DFT results

Task: estimate the PET-OMat-S (machine-learned potential) result for LaCoCuSi2 (space group I-4m2, no. 119).
Answer: polycrystalline shear modulus in the Voigt-Reuss-Hill approximation 63.02 GPa, Hill-averaged Young's modulus 158.9 GPa, elastic modulus C11 194.6 GPa, elastic modulus C12 62.10 GPa, elastic modulus C13 82.29 GPa and elastic modulus C33 155.5 GPa

Task: estimate the DFT (LDA) result for Ge2Ga2Te5 (space group R3m, no. 160) (-0.75% biaxial strain in the (0001) plane) (remark: doubtful).
Answer: electronic DOS in a window of about ±0.2 eV centered on the Fermi energy 0.275 states/eV per atom

Q: What does DFT-PBEsol give for ordered Ba0.5Sr0.5HfO3 (space group P4/mmm, no. 123)?
A: The a is 4.125 Å, the unit-cell parameter c is 8.249 Å, the theoretical density is 8.020 g/cc, the mean nearest-neighbour (NN) spacing is 2.224 Å, the d_min(Ba–first shell) is 2.917 Å and the longest Ba bond length in the first coordination shell is 2.956 Å.

Task: estimate the DFT-PBE result for Sr2AlTaO6 (strontium aluminum tantalate) (space group P4/mmm, no. 123) (+1.5% biaxial strain in the (001) plane, other dimensions held).
Answer: theoretical direct gap E_g,dir 1.707 eV

Task: estimate the DFT-PBEsol result for Fe2SSe (space group P21/m) (-3% uniaxial strain along [100], other dimensions held).
Answer: magnetic moment per atom 0.0 μB per atom

Task: estimate the HSE03 result for Au5HI4 (space group I4/mmm, no. 139).
Answer: theoretical direct gap E_g,dir 0.615 eV

Task: estimate the WC result for Ag3Sn (space group Pm-3m, no. 221).
Answer: electronic DOS in a window of about ±0.2 eV centered on the Fermi energy 0.294 states/eV per atom, avg. Fermi velocity v_F 11.81 10⁵ m/s, polycrystalline shear modulus in the Voigt-Reuss-Hill approximation 26.85 GPa, Hill-averaged Young's modulus 74.05 GPa, elastic modulus C11 124.3 GPa and elastic modulus C12 90.57 GPa
In the lab, Ag3Sn (Pmmn) shows a Young's modulus of 78.9 GPa (nanoindentation).

Task: estimate the DFT-PBEsol result for Mg2PBr (space group P-6m2, no. 187).
Answer: theoretical direct gap E_g,dir 0.777 eV

Q: What does PET-OMAD-S (machine-learned potential) give for NbGe2 (niobium digermanide) (space group I4/mmm, no. 139) (started as Immm)?
A: The E_form is -0.4 eV/atom.
In experiments on NbGe2 (hexagonal, P6222), the formation enthalpy is -87.1 kJ/mol (298 K, derived from disproportionation temperature and thermodynamic data).

Task: estimate the optB88-vdW result for ordered Ga0.5Al0.5As (space group P-3m1, no. 164) (remark: without LO-TO splitting).
Answer: top zone-centre optical mode 221 cm⁻¹

Task: estimate the DFT-PBEsol result for InGa2P3 (space group I-4m2, no. 119).
Answer: bulk modulus B 78 GPa

Q: What does LAK give for Pb2ZrSnO6 (space group Cm, no. 8) (+2.4% biaxial strain in the (001) plane, other dimensions held)?
A: The theoretical direct gap E_g,dir is 3.118 eV.

Task: estimate the DFT (LDA) result for ordered Sn0.5Ge0.25Si0.25 (space group Pmm2, no. 25) (+1% biaxial strain in the (001) plane).
Answer: theoretical VBM–CBM gap 0.0 eV

Q: What does PET-OMat-S (machine-learned potential) give for SrCdPCl (space group Pmm2, no. 25)?
A: The bulk modulus B is 33 GPa.

Q: What does MACE-MPA-0 (machine-learned potential) give for PbTi2SnS6 (space group P4/mmm, no. 123)?
A: The min. optical phonon freq. at Γ (imag. as negative) is -137.7 cm⁻¹.

Q: What does PW91 give for a nanosheet of W3S4Se2 (+4.5% biaxial strain in its plane) (remark: doubtful)?
A: The E_vac − E_CBM is 4.2 eV.

Q: What does DFT-PBE give for VTi3Si2Ge2 (space group Pmmm)?
A: The E_form is -0.4 eV/atom.

Task: estimate the PET-OMat-S (machine-learned potential) result for NbRuRhCo (space group Pmmm, no. 47).
Answer: E_form -0.2 eV/atom

Task: estimate the rVV10 result for Sn2SSe (space group Pmn21).
Answer: E_form -0.5 eV/atom

Task: estimate the DFT (r2SCAN) result for Sr2InVO5 (space group Ima2, no. 46).
Answer: magnetic moment per atom 0.2 μB per atom

Task: estimate the DFT-PBEsol result for In2GaP2Sb (space group P3m1, no. 156).
Answer: electronic DOS in a window of about ±0.2 eV centered on the Fermi energy 0.091 states/eV per atom

Q: What does TPSS give for Hf2TaNi2Si3 (space group Cm, no. 8)?
A: The electronic DOS in a window of about ±0.4 eV centered on the Fermi energy is 0.432 states/eV per atom.

Task: estimate the DFT-PBE result for ordered Ba0.5Sr0.5CrO3 (space group Fm-3m, no. 225) (+1% biaxial strain in the (001) plane) (remark: doubtful: differences from other cells or methods may come from unequal k-meshes, smearings or other settings).
Answer: maximum spin magnetic moment on a single atom 1.413 μB

Task: estimate the DFT (r2SCAN) result for ordered In0.75Al0.25N (space group Pm, no. 6) (-3% biaxial strain in the (001) plane).
Answer: hole effective mass (harmonic mean over directions) 0.299 m_0, strain energy 22.27 meV per atom and average in-plane normal stress (+ tensile, − compressive) -8.277 GPa

Task: estimate the DFT (r2SCAN) result for Sc3In3AlN7 (space group Cm, no. 8) (+1% biaxial strain in the (001) plane).
Answer: electron band mass 0.52 m_0

Q: What does PBE+D3(BJ) give for MoReSe4 (space group P-6m2, no. 187) (at 1.5 GPa)?
A: The volumetric strain is -2.587 %.

Task: estimate the HSE06@PBE result for a nanosheet of BiSbTe3.
Answer: ionization energy 5.2 eV

Q: What does DFT-PBEsol give for AlSb (space group F-43m) (+1.6% biaxial strain in the (001) plane)?
A: The strain energy is 3.635 meV per atom and the average in-plane normal stress (+ tensile, − compressive) is 1.226 GPa.

Q: What does DFT-PBEsol give for BePbSSe (space group R3m)?
A: The average volume per atom is 24 A^3/atom.

Task: estimate the DFT-PBE result for In4Ga3As7 (space group R3m, no. 160) (R3m order with 14% unlike pairs).
Answer: average volume per atom 27 A^3/atom

Task: estimate the hybrid DFT (HSE06) result for orthorhombic silicon(IV) sulfide (space group Ibam, no. 72) (at 8 GPa).
Answer: theoretical direct gap E_g,dir 3.220 eV

Q: What does SevenNet-l3i5 (machine-learned potential) give for Sn (elemental tin) (space group Pm-3m, no. 221) (started as R-3m)?
A: The average volume per atom is 30 A^3/atom.
As measured, Sn (I41/amd) has a volume of 27.05 Å³/atom (diffraction).